## Al1 As1 In2 P2 (space group I-4m2)
PBEsol results
lowest optical phonon at the zone centre (negative if imaginary): 55.40 cm⁻¹

## 2H-tungsten disulfide
GW (G₀W₀@PBE) results
calculated band gap: 1.47 eV
expt.: band gap 1.38 eV

## manganese chromium gallium oxide (Mn2CrGaO5) (space group P6_3/mmc)
PBE+U results
lattice constant a: 3.323 Å
lattice constant c: 23.13 Å

## In3GaSe3S (space group P3m1), -2% biaxial strain in the (0001) plane
MACE-MPA-0+D3(BJ) (machine-learned potential) results
volume: 27.3 Å³/atom

## Ge1 Ni2 Si1 Ti2 (space group P2_1/m), +0.5% isotropic strain within the (010) plane
LDA results
volume: 12.8 Å³/atom

## ordered TaSi0.5Ge0.5 (space group Pmmm)
TPSS results
density of states within about 0.2 eV of the Fermi level: 0.424 states/eV per atom
mean Fermi velocity: 7.617 10⁵ m/s

## Au7Ag intermetallic (space group Pmmm), uniaxially strained by +1.5% along [001], zero transverse strain
PW91 results
density of states at the Fermi level: 0.299 states/eV per atom

## lanthanum niobium sulfide (LaNbS4) (space group Cm), under 1 GPa
LDA results
remark: doubtful
density of states within about 0.2 eV of the Fermi level: 0.410 states/eV per atom

## 4H-silicon (space group P6_3/mmc)
HSE06 results
calculated band gap: 1.27 eV
expt.: Si (Fd-3m): band gap 1.1 eV (bulk)

## Bi1 Sb3 Se6 (space group R3m), shear strain of +1.5% between the [1-100] and [0001] directions
PBE+D3(BJ) results
energy relative to the unstrained cell: 0.591 meV/atom
shear stress: 0.480 GPa

## barium strontium hafnium oxide (BaSrHf2O6) (space group P4/mmm), +2% [001] uniaxial strain
SevenNet-l3i5 (machine-learned potential) results
energy relative to the unstrained cell: 4.892 meV/atom
uniaxial stress, positive in tension: 5.240 GPa

## Pb2GaSbO6 (space group P4/mmm)
LDA results
shear modulus (Hill average): 100.5 GPa
Young's modulus (Hill average): 252.6 GPa
elastic constant C11: 326.3 GPa
elastic constant C12: 101.2 GPa
elastic constant C13: 104.6 GPa

## Fe2Pd3 intermetallic (space group I4/mmm)
EAM (force field) results
remark: doubtful: it relaxed to a cell whose proportions differ from the given one's by over 8%
lowest optical phonon at the zone centre (negative if imaginary): 110.3 cm⁻¹

## MgNd intermetallic (space group P4/mmm), -1% isotropic strain within the (001) plane
PET-OMat-S (machine-learned potential) results
energy relative to the unstrained cell: 0.628 meV/atom
mean in-plane stress, positive in tension: -0.345 GPa

## lithium silver indium sulfide (LiAgIn2S4) (space group I-4)
LDA results
volume: 22.3 Å³/atom

## ZnAl2O4 spinel (space group Fd-3m)
HSE06@PBE results
calculated smallest direct gap: 5.952 eV